TaMoO4 (space group P2/c) / r2SCAN / volume 11.5 Å³/atom
tetragonal CsFeO2 (space group I-42d) / r2SCAN+U / volume 18.5 Å³/atom
rhombohedral holmium oxide chloride (space group R-3m) / r2SCAN+rVV10 / volume 18.8 Å³/atom; vs observed: HoOCl (P4/nmm): volume = 16.68 Å³/atom (diffraction)
tetragonal LiTa12O12 (space group P4/mmm) / PBEsol / volume 11.9 Å³/atom
monoclinic SnMoO4 (space group C2) / r2SCAN / volume 18.9 Å³/atom
monoclinic Si3S4 (space group C2) / r2SCAN+rVV10 / volume 21.6 Å³/atom
monoclinic BiCuVO6 (space group P21/m) / r2SCAN+rVV10 / volume 14.8 Å³/atom
hexagonal Ga3Te2 (space group P63/mmc) / r2SCAN+rVV10 / volume 27.6 Å³/atom
hexagonal Ti2As (space group P63/mmc) / r2SCAN+rVV10 / volume 17.7 Å³/atom
monoclinic NaLaRu3OsAs4 (space group P2) / r2SCAN / volume 18.8 Å³/atom
triclinic V3W5Cu2 (space group P-1) / r2SCAN / volume 14.3 Å³/atom
Fe6TeO12 (space group R-3) / r2SCAN / volume 10.3 Å³/atom
SrW3 (space group Pm-3n) / r2SCAN / volume 18.9 Å³/atom
tetragonal Mg3O2 (space group I4/mmm) / r2SCAN / volume 11.7 Å³/atom
orthorhombic Lu2VO5 (space group Pnma) / r2SCAN+U / volume 12.6 Å³/atom
orthorhombic Sc6V6C2NH (space group Ima2) / r2SCAN / volume 15.6 Å³/atom
triclinic SrRu2SiBi2 (space group P-1) / r2SCAN / volume 25.1 Å³/atom
hexagonal ThRu3B2 (space group P6/mmm) / r2SCAN / volume 13.5 Å³/atom; vs observed: volume = 13.54 Å³/atom (diffraction)
triclinic Ta4Si (space group P-1) / r2SCAN / volume 17.2 Å³/atom
monoclinic SrWBS5 (space group Pc) / r2SCAN / volume 22.4 Å³/atom
Co3Ni3P2S (space group P-62m) / r2SCAN / volume 10.6 Å³/atom
MnFeGa2Rh4O12 (space group P1) / r2SCAN+U / volume 10.3 Å³/atom
In2MoO3 (space group P1) / r2SCAN / volume 15.3 Å³/atom
SrCaMoO5 (space group Pna21) / r2SCAN / volume 13.0 Å³/atom
Nb2S5 (space group P21/m) / r2SCAN / volume 20.4 Å³/atom
Al6Ge (space group Amm2) / r2SCAN / volume 17.2 Å³/atom
Tl3LuCd4Zn6Mn2Sc2S18 (space group P-3m1) / r2SCAN / volume 22.5 Å³/atom
trigonal Zn3HfS5 (space group P3m1) / r2SCAN+rVV10 / volume 20.5 Å³/atom
monoclinic Cu2NbO4F (space group C2) / r2SCAN / volume 11.4 Å³/atom
orthorhombic HfRh2Sn2 (space group Pmmn) / r2SCAN / volume 19.4 Å³/atom
monoclinic MgCoTe3 (space group P21) / r2SCAN+rVV10 / volume 24.0 Å³/atom
KAl2SbO6 (space group P1) / r2SCAN / volume 11.7 Å³/atom